First-principles data

We ran DFT (LDA) on TaAuAl in P-62m and found that its density of states within about 0.2 eV of the Fermi level is 0.674 states/eV per atom.

When Mg5Ag in R32 is calculated with LAK, the density of states within about 0.2 eV of the Fermi level is 0.271 states/eV per atom.

We ran PET-OMat-S (machine-learned potential) on W4Ni3 in P6/mmm and found that its bulk modulus is 263 GPa.

We ran DFT-PBEsol on Sr2Ca2SiGeO8 in C2 and found that its mean electron mass is 0.42 m_e.

We ran DFT (r2SCAN) on Ta2NbW5 in P-4m2 and found that its phonon-limited resistivity at 300 K is 4.5 μΩ cm.

When ZrCrAu8 in P4/m (lattice parameters set to ZrTiAu8 values) is calculated with WC, the net moment is 0.35 μB/atom.

We ran HISS on Ni3Sb in Pm-3m and found that its volume is 12.2 Å³/atom. As measured, Ni3Sb (Pmmn) has a volume of 13.02 Å³/atom (diffraction).

When Li3MoSe3F3 in R3 is calculated with DFT (r2SCAN), the energy of formation is -1.74 eV/atom.